First-principles data

monoclinic YNbO<sub>4</sub> in #13, (0 0 1) face, 7.9 Å film; SCAN (remark: doubtful: it includes the strain energy of another functional's geometry); surface energy σ 1.05 J/m2
orthorhombic ordered GeS<sub>0.5</sub>Se<sub>0.5</sub> in #26, ultrathin sheet, 1 layer; rev-vdW-DF2; CBM effective mass 0.28 m_e
rhombohedral ordered Cd<sub>0.2</sub>Zn<sub>0.8</sub>S in #160, (11-20) face, 3.8 Å film; DFT-PBE; E<sub>vac</sub> − E<sub>VBM</sub> 6.14 eV
monoclinic NbOI<sub>2</sub> in #5; PBE+D3(BJ); mean layer spacing 7.292 Å
Li2CdPd in Fm-3m; DFT-r2SCAN; mean density of states in a window of roughly ±0.4 eV centred on E<sub>F</sub> 0.297 states/eV per atom
ordered GaSe<sub>0.5</sub>Te<sub>0.5</sub>, ultrathin sheet; PBE+D4 (remark: doubtful); E<sub>vac</sub> − E<sub>VBM</sub> 5.37 eV
tetragonal ordered Mg<sub>0.5</sub>Zn<sub>0.5</sub>O in #123, (1 1 0) face, 8.5 Å film; PBE+D4 (remark: doubtful: it includes the strain energy of another functional's geometry); surface energy σ 0.97 J/m2
rhombohedral GaAlPSb in #160; PET-MAD-S 1.6 (machine-learned potential); volume 24.5 A^3/atom
ZB InP, (1 1 0) face, 12.5 Å film; DFT-PBE; E<sub>vac</sub> − E<sub>VBM</sub> 5.05 eV; vs measured: ionisation energy 5.77 eV (single crystal, (110) face, 1x1 surface)
rhombohedral GaS in #166, neutral S self-interstitial (S<sub>i</sub>), under +2.4% of biaxial strain in the (0001) plane, 52-atom cell; DFT-PBEsol; calculated widest gap in the density of states around E<sub>F</sub> 0.819 eV; calculated E<sub>LUMO</sub> − E<sub>HOMO</sub> 0.819 eV; vs measured: GaS (3-layer polytype, R-3m): band gap 2.55 eV (film, room-temperature photoluminescence)
monoclinic Ti<sub>5</sub>C<sub>2</sub>N<sub>3</sub> in #12, O-on-C substitution (O<sub>C</sub>), 1 in 6; DFT-PBEsol (remark: doubtful: it includes the strain energy of another functional's geometry); substitution energy -3.77 eV
cubic MoSi in #198, (0 0 1) face, 9.8 Å film; DFT-r2SCAN; workfunction 4.12 eV
tetragonal SiSe<sub>2</sub> in #122, (1 1 0) face, 10.6 Å film; DFT-r2SCAN; CBM depth below vacuum 4.22 eV
hexagonal WN in #186; DFT-r2SCAN; unit cell dimension a 2.903 Å; unit-cell parameter c 6.443 Å; D<sub>calc</sub> 13.97 g/cc; mean distance to the closest neighbouring atom 1.999 Å; shortest nearest-neighbor distance 1.999 Å; vs measured: WN (hexagonal, P-6m2): density 15940 kg/m³
rhombohedral ordered Ga<sub>0.5</sub>Sc<sub>0.5</sub>N in #160, (11-20) face, 9.9 Å film; DFT-HSE06; calculated smallest direct gap 2.824 eV
Sr2HfZrO6 in C2/m, neutral O interstitial, 30-atom cell; DFT-PBEsol; greatest distance moved by any host atom 0.843 Å